Q: What does DFT-r2SCAN give for Li$_{2}$GeSe$_{2}$Te in Imm2 (+3% biaxial strain in the (001) plane) (remark: without LO-TO splitting)?
A: The maximum zone-center phonon frequency (no LO-TO splitting) is 349 cm-1.

Task: estimate the DFT-PBEsol result for AuAgY$_{2}$Ca$_{2}$Se$_{2}$Te$_{4}$ in Amm2 (remark: without LO-TO splitting).
Answer: maximum zone-center phonon frequency (no LO-TO splitting) 177 cm-1

Q: What does DFT-HSE06 give for MgMnC$_{2}$O$_{6}$ in R$\bar{3}$ (remark: without LO-TO splitting)?
A: The maximum zone-center phonon frequency (no LO-TO splitting) is 1482 cm-1.

Task: estimate the SevenNet-l3i5 (machine-learned potential) result for CdPt$_{3}$ in P4/mmm (remark: without LO-TO splitting).
Answer: maximum zone-center phonon frequency (no LO-TO splitting) 166 cm-1

Task: estimate the DFT-PBEsol result for Cd$_{5}$Pt in Cmmm (on the lattice of PtAu5) (remark: without LO-TO splitting).
Answer: maximum zone-center phonon frequency (no LO-TO splitting) 197 cm-1

Task: estimate the DFT-PBEsol result for MgRh2PtB in P4/mmm (remark: without LO-TO splitting).
Answer: maximum zone-center phonon frequency (no LO-TO splitting) 640 cm-1

Q: What does DFT-r2SCAN give for CN in Pnnm (-0.5% uniaxial strain along [010]) (remark: without LO-TO splitting)?
A: The maximum zone-center phonon frequency (no LO-TO splitting) is 1354 cm-1.
As measured, unstrained CN (Pbca) has a highest zone-centre phonon of 2340 cm⁻¹ (20 K, Raman spectroscopy).

Q: What does PET-OMAD-S (machine-learned potential) give for Zr$_{3}$C$_{2}$N in I4/mmm (remark: without LO-TO splitting)?
A: The maximum zone-center phonon frequency (no LO-TO splitting) is 590 cm-1.

Task: estimate the rev-vdW-DF2 result for elemental selenium in P3$_{1}$21 (+0.75% shear strain between [11-20] and [0001]) (remark: without LO-TO splitting).
Answer: maximum zone-center phonon frequency (no LO-TO splitting) 197 cm-1
Experimentally, unstrained Se (P3221) has a highest zone-centre phonon of 237 cm⁻¹ (Raman-active A1 mode).

Task: estimate the DFT-PBEsol result for Sn$_{3}$Ga$_{3}$Au$_{2}$CuZr$_{3}$ in P$\bar{1}$ (-3% biaxial strain in the (010) plane, other dimensions held) (remark: without LO-TO splitting).
Answer: maximum zone-center phonon frequency (no LO-TO splitting) 253 cm-1

Task: estimate the PET-OMat-S (machine-learned potential) result for CdZn4S4Se in Imm2 (remark: without LO-TO splitting).
Answer: maximum zone-center phonon frequency (no LO-TO splitting) 311 cm-1

Q: What does HSE03+SOC give for PtMgAs in F$\bar{4}$3m (remark: without LO-TO splitting)?
A: The maximum zone-center phonon frequency (no LO-TO splitting) is 265 cm-1.